Computed values

Q: What does r²SCAN give for Sm4NiCd in No. 216?
A: The cell volume per atom is 26.8 Å³ per atom.

Q: What does r²SCAN give for Nd6InSi2 in No. 71?
A: The K_0 is 51 GPa.

Q: What does r²SCAN give for Ti2NbAl in Cmcm?
A: The magnetization M is 0.00 μ_B/atom.

Task: estimate the r²SCAN result for Cu3Mn4ThO12 (100) in No. 204.
Answer: γ_surf 1.46 J m-2

Q: What does r²SCAN give for La28Pd11Ga in No. 8?
A: The cell volume per atom is 31.0 Å³ per atom.

Task: estimate the a hydrogen-like model (on r2SCAN's band mass) result for Ti-site In in MgTiN2 in No. 166 (remark: a hydrogen-like estimate).
Answer: acceptor charge transition level referenced to the VBM 0.00 eV and energy separation between the deepest defect level and the nearest band edge 0.00 eV

Task: estimate the r²SCAN result for the (001) surface of Cr3AlB4 in Pmmm.
Answer: work function 4.00 eV

Task: estimate the r²SCAN result for ThZrRe4 in No. 164 (spin-unpolarized).
Answer: E_f -0.23 eV/atom

Task: estimate the r²SCAN result for Nd2PdO4 in No. 64 (gap: HSE06, wavelength: 589, thickness: 500) (remark: 4f levels left out).
Answer: calculated Kane energy E_P of the lowest direct interband transition 0.00 eV

Task: estimate the r²SCAN result for LaScNiP2 in No. 186.
Answer: E_f -1.49 eV/atom

Task: estimate the r²SCAN result for MgFe48Sn15 in No. 42.
Answer: magnetization M 1.99 μ_B/atom

Q: What does the RPA on the volume (on r2SCAN's orbitals) give for Fe3Al2Si3 in P-1?
A: The V_0 (RPA) is 12.39 Å³ per atom.
Experiment gives it a volume of 12.54 Å³/atom (293 K, diffraction).

Task: estimate the r²SCAN result for ErNiGa2 in No. 63.
Answer: E_f -0.71 eV/atom

Task: estimate the r²SCAN result for Gd3AlC in No. 221.
Answer: highest magnetic moment on any atom 7.00 Bohr magnetons, volume magnetization μ_0M 0.00 T, magnitude of the spin polarisation of the Fermi-level density of states 0.00 % and FM stabilisation energy against the most favourable competing order -14 meV per magnetic atom

Task: estimate the r2SCAN+rVV10 result for ordered Hg0.5Cd0.5O in No. 12.
Answer: E_f -0.89 eV/atom

Task: estimate the r²SCAN result for rhombohedral perovskite BiAlO3 (11-20) (remark: perhaps lowered by a distortion).
Answer: γ_surf 0.98 J m-2

Task: estimate the r²SCAN result for SrGa2O4 in No. 62.
Answer: K_0 174 GPa

Q: What does r²SCAN give for Ta2V3Co in No. 166 (spin-unpolarized)?
A: The E_f is -0.15 eV/atom.

Task: estimate the r²SCAN result for Na2Rh12Ge7 in No. 174.
Answer: E_f -0.50 eV/atom

Q: What does r²SCAN give for BaCu2GeS4 (001) in No. 121 (remark: may be polar)?
A: The γ_surf is 0.93 J m-2.

Task: estimate the r2SCAN+U result for V3BO6 in No. 62.
Answer: K_0 199 GPa

Task: estimate the HSE06 result for Cu2Ga2TeS3 in No. 5.
Answer: calculated smallest valence-to-conduction band separation at the same k-point 1.81 eV, calculated band-gap energy (incl. SOC) 1.77 eV, mass density 4.87 g/cm^3 and signed distance to the hull of all other phases (positive above) 40 meV per atom

Task: estimate the r2SCAN+rVV10 result for beta-CrAsO4.
Answer: shear modulus of elasticity 65 GPa and Young's modulus of elasticity 164 GPa

Q: What does r²SCAN give for Tm3Cu4Ge4 in Immm?
A: The E_f is -0.69 eV/atom.